First-principles data

At the DFT (PBEsol) level, the point defect As_Sn (site 2 of 7) in Ge5Sn7 (space group No. 8) (with 14.3% arsenic) shows a lattice constant a of 22.18 Å, a lattice constant b of 4.448 Å, a lattice constant c of 7.041 Å, a mean distance from the doped site to its 4 nearest neighbours of 2.585 Å and a change in volume per atom of -2.235 %.

According to DFT (PBEsol), the point defect Se_S in wurtzite CdS (space group No. 186) (1 out of 18) has a lattice constant a of 4.134 Å, a lattice constant c of 6.727 Å, a mean distance from the doped site to its 4 nearest neighbours of 2.613 Å and a change in volume per atom of 0.736 %.

At the DFT (PBEsol) level, Ni3TeO6 (space group No. 146) shows a lattice constant a of 5.068 Å and a lattice constant c of 13.74 Å. As measured, Ni3TeO6 (R3) has a = 5.11, c = 13.74 Å (trigonal (rhombohedral lattice), corundum-related, 300 K, hexagonal setting, X-ray diffraction).

At the DFT (r2SCAN) level, a substitutional Ba impurity at the Th site in B4ThW (space group Cmmm, orthorhombic) (1-in-4 replacement) shows a lattice constant a of 7.584 Å, a lattice constant b of 9.737 Å, a lattice constant c of 3.772 Å, a mean distance from the doped site to its 18 nearest neighbours of 2.966 Å and a change in volume per atom of 2.109 %.

According to DFT (PBE), ZrTiO4 (space group No. 12) has a lattice constant a of 11.07 Å, a lattice constant b of 3.964 Å, a lattice constant c of 7.740 Å, a density of 4.235 g/cm³, a mean distance to the nearest neighbour of 1.957 Å and a β of the conventional cell of 110.4 °. In experiments on ZrTiO4 (orthorhombic, Pbcn), the density is 5.15 g/cm³ (theoretical density from unit cell).

At the DFT (PBEsol) level, the point defect Au_Hg in Cd2HgS3 (space group No. 119) (1 out of 5) shows a lattice constant a of 4.140 Å, a lattice constant c of 17.36 Å, a mean distance from the doped site to its 4 nearest neighbours of 2.449 Å and a change in volume per atom of -1.100 %.

At the rev-vdW-DF2 level, the point defect W_V in SbVSe4 (space group No. 187) (at a (0001) biaxial strain of +2% (ordered structure's axes), site fraction 1/4) shows a lattice constant a of 3.538 Å, a lattice constant c of 12.98 Å, a mean distance from the doped site to its 6 nearest neighbours of 2.577 Å and a change in volume per atom of 0.049 %.

At the DFT (r2SCAN) level, the point defect Ga_Si in Mg2SiGeO6 (space group No. 146) (1 out of 4) shows a lattice constant a of 4.881 Å, a lattice constant c of 13.67 Å, a mean distance from the doped site to its 6 nearest neighbours of 1.971 Å and a change in volume per atom of 2.089 %.

At the PBE+D3(BJ) level, HfSn2Se6 (space group No. 12) shows a lattice constant a of 13.96 Å, a lattice constant b of 3.795 Å and a lattice constant c of 8.844 Å.

According to DFT (PBEsol), HfTiSe4 (space group No. 141) has a lattice constant a of 8.819 Å, a lattice constant c of 7.760 Å, a density of 5.967 g/cm³, a mean distance to the nearest neighbour of 2.388 Å and a shortest distance between two atoms of 2.327 Å.

According to DFT (PBE), a freestanding sheet of LaOBiS2 has a lattice constant a of 4.036 Å, a mean distance to the nearest neighbour of 2.529 Å, a height between the outermost atoms of 11.23 Å and a mean distance from S to its nearest neighbour of 2.692 Å.

According to DFT (PBEsol), NbReGe4 (space group C2/m) has a lattice constant a of 8.911 Å, a lattice constant b of 3.297 Å, a lattice constant c of 6.664 Å, a density of 10.41 g/cm³, a mean distance to the nearest neighbour of 2.695 Å and a β of the conventional cell of 111.9 °.